Calculated properties

Task: estimate the GGA-PBEsol result for the (110) surface of rutile TiO2 [P42/mnm] (6.5 Å film).
Answer: specific surface energy 0.44 J/m2
When TiO2 (rutile, P42/mnm) is measured, the mean surface energy is 2.2 J/m² (calorimetry).

Q: What does GGA-PBE give for As substituting for Te (As_Te) (site 5 of 5) in monoclinic Hg4ZnTe5 [No. 8] (1/15 substitution)?
A: The substitution energy is 0.85 eV.

Q: What does GGA-PBEsol give for the hexagonal AgMg3(0001) surface [No. 194] (4.9-Å-thick slab)?
A: The average DOS within approximately ±0.2 eV of the Fermi level is 0.565 states/eV per atom.

Task: estimate the PBE+rVV10L result for the (11-20) surface of Sn3SeTe2 [P-3m1] (8.7 Å film).
Answer: calculated minimum vertical band gap 0.565 eV

Q: What does revPBE give for SnGe2N4 [P21/m] (remark: doubtful: it includes the strain energy of another functional's geometry)?
A: The E_form is 0.30 eV atom⁻¹.

Task: estimate the MACE-MPA-0 (machine-learned potential) result for cubic Zn4Te3Se [No. 215].
Answer: cell volume per atom 28.3 Å3/atom

Task: estimate the PBE0@PBE result for Se substituting for Te (Se_Te) (site 1 of 3) in trigonal WMoSTe3 [No. 156] (1/12 substitution).
Answer: calculated maximum gap around the Fermi energy 1.541 eV and calculated highest occupied to lowest unoccupied eigenvalue gap 1.541 eV

Q: What does r2SCAN meta-GGA give for Sr3Ca5In2Bi2 [Fmm2]?
A: The average DOS within approximately ±0.4 eV of the Fermi level is 0.580 states/eV per atom and the excess enthalpy over a mechanical mixture of P4mm Ca4InBi and P4mm Sr4InBi is -21.44 meV per atom.

Task: estimate the SevenNet-0 (machine-learned potential) result for rutile SnO2 [P42/mnm].
Answer: cell volume per atom 12.6 Å3/atom
In experiments on it, the volume is 11.92 Å³/atom (diffraction).

Task: estimate the GGA-PBEsol result for La substituting for Ta (La_Ta) in a sheet of TaWS4 (1/6 substitution).
Answer: lattice parameter a 3.290 Å, cell length b 5.715 Å, vertical distance between the top and bottom atoms 3.176 Å, average distance from the impurity site to the 6 nearest atoms 2.764 Å and relative variation of the area per atom 3.664 %

Task: estimate the GGA-PBEsol result for Sb substituting for Ge (Sb_Ge) in a sheet of GeCrTe3 (1/6 substitution).
Answer: lattice parameter a 6.816 Å, vertical distance between the top and bottom atoms 3.780 Å, average distance from the impurity site to the 4 nearest atoms 2.813 Å and relative variation of the area per atom 0.868 %

Task: estimate the PBE+D3 result for a thin film exposing the (001) face of MgO (approximately 8 Å thick).
Answer: CBM depth below vacuum 1.46 eV

Q: What does r2SCAN meta-GGA give for a sheet of Cr2SOBr2 (remark: doubtful)?
A: The CBM depth below vacuum is 5.30 eV.

Task: estimate the SevenNet-l3i5 (machine-learned potential) result for Mn substituting for Fe in C15 HfFe2 [Fd-3m] (1 in 16).
Answer: substitution energy 0.22 eV

Q: What does PET-OMat-S+D3(BJ) (machine-learned potential) give for the neutral N self-interstitial (N_i) in tetragonal Ga2NAs [No. 115] (pure-element reservoirs, 32-atom supercell)?
A: The defect formation enthalpy ΔH_f is 0.72 eV.

Task: estimate the r2SCAN meta-GGA result for Cd substituting for Mg in MgAg6Zn [P4/mmm] (1 in 4).
Answer: lattice parameter a 4.096 Å, lattice parameter c 8.122 Å, average distance from the impurity site to the 12 nearest atoms 2.927 Å and atomic volume change ΔΩ/Ω_0 0.414 %

Q: What does EAM (force field) give for the (0001) surface of hcp Al [P63/mmc] (11.7 Å film)?
A: The specific surface energy is 0.84 J/m2.
As measured, Al (fcc, Fm-3m) has a mean surface energy of 1.169 J/m² (polycrystal, ultrasonic measurement).

Task: estimate the GGA-PBEsol result for a neutral O interstitial defect (O_i) in tetragonal NaZnAs [No. 129] (pure-element reservoirs, 24-atom supercell).
Answer: defect formation enthalpy ΔH_f -1.63 eV

Q: What does GGA-PBEsol give for Pt3CoGe2Si2 [Pm]?
A: The average DOS within approximately ±0.4 eV of the Fermi level is 0.297 states/eV per atom.

Q: What does GGA-PBE give for Mn substituting for Cd (Mn_Cd) (next to 4 S) in trigonal HgCd2S2Se [No. 156] (1/8 substitution)?
A: The maximum spin magnetic moment on a single atom is 4.098 Bohr magnetons.

Task: estimate the GGA-PBEsol result for tetragonal InSn [No. 123].
Answer: average DOS within approximately ±0.2 eV of the Fermi level 0.501 states/eV per atom and average Fermi velocity 10.86 10⁵ m/s

Task: estimate the vdW-DF-C09 result for WVS4 [P-6m2] (remark: doubtful: it includes the strain energy of another functional's geometry).
Answer: E_form -1.11 eV atom⁻¹

Q: What does GGA-PBE give for a sheet of WMo2S3Se3 [Cm] (2 layers)?
A: The direction-averaged hole mass m_h (harmonic mean) is 1.186 mₑ.

Q: What does GGA-PBEsol give for Ni substituting for Rh (Ni_Rh) in rhombohedral Rh2O3 [No. 167] (1/16 substitution)?
A: The lattice parameter a is 5.105 Å, the lattice parameter c is 13.80 Å, the average distance from the impurity site to the 6 nearest atoms is 2.015 Å and the atomic volume change ΔΩ/Ω_0 is -0.810 %.